First-principles data

Within r2SCAN+rVV10, Al₄Si₄TeSe₃ (#6) is found to have a crystallographic density D_x of 3.313 g cm⁻³, an avg. NN distance r_NN of 2.427 Å, an a of 6.659 Å, a b-axis lattice constant of 3.852 Å, a cell length c of 11.64 Å and a cell angle beta (conventional cell) of 101.0 degrees.
Within SCAN+rVV10, a (110) thin film of InFeTi₂ (ca. 8 Å thick, in the ordered crystal's own setting, outermost In sites occupied by Ga) is found to have an electronic density of states near the Fermi level (within about 0.2 eV) of 0.918 states/eV per atom.
An Ag dopant on a Sr site in rock-salt SrO (#225) (substituted fraction x = 1/16) was studied in r2SCAN, where its computed widest band gap in the vicinity of the Fermi level equals 3.147 eV and its computed occupied-unoccupied gap equals 0.000 eV. Experiment gives undoped SrO (Fm-3m) a band gap of 5.8 eV.
a Zn₂MgO₃(101̄0) slab (#164) (film 7.8 angstroms in thickness) was studied in rigid-ion Morse (force field), where its surface energy equals 3.0 J m⁻².
Within r2SCAN0, a Ba dopant on a Cs site in AgCs₂F₅ (#123) (25% Ba-doped) (remark: doubtful: the moment doesn't fit the electron count, so bands are partly filled on this k-mesh) is found to have a computed widest band gap in the vicinity of the Fermi level of 3.509 eV, a computed occupied-unoccupied gap of 0.000 eV, a net spin magnetic moment per cell of 2 μB and a maximum local spin moment of 0.571 μB.
Within r2SCAN+D3(BJ)-ATM, an Au dopant on a Pd site (next to 4 Ag, 2 Nb and 6 Pd) in Ag₂Pd₅Nb (#139) (substituted fraction x = 1/20) is found to have an electronic density of states near the Fermi level (within about 0.4 eV) of 0.452 states/eV per atom.
A Ni dopant on a Cu site in AlCuPt₂ (#123) (substituted fraction x = 1/8) was studied in r2SCAN, where its a equals 3.952 Å, its cell length c equals 3.514 Å, its ⟨d_NN⟩ (dopant site, 12-fold coordination) equals 2.681 Å and its relative variation of the volume per atom equals -0.215 %.
an In₃Se₂S₂(001) slab (#12) (film 13.3 angstroms in thickness) was studied in r2SCAN, where its work function φ equals 4.6 eV.
MnCaCl₄ (#10) was studied in r2SCAN+rVV10, where its average interlayer spacing equals 5.805 Å.
Within HSE06, delafossite CuScO₂ (#166) is found to have a computed widest band gap in the vicinity of the Fermi level of 3.603 eV and a computed occupied-unoccupied gap of 3.603 eV. Experimentally, it has an optical gap of 3.88 eV (3-layer polytype, powder, UV-vis absorption spectra).
a CuEuOSe(100) slab (#129) (film 5.9 angstroms in thickness) was studied in PBEsol, where its work function φ equals 4.3 eV.
A neutral Cl vacancy in TiTlCs₂Cl₆ (#148) (periodic cell with 30 atoms) was studied in r2SCAN+rVV10, where its computed widest band gap in the vicinity of the Fermi level equals 2.122 eV and its computed occupied-unoccupied gap equals 0.000 eV.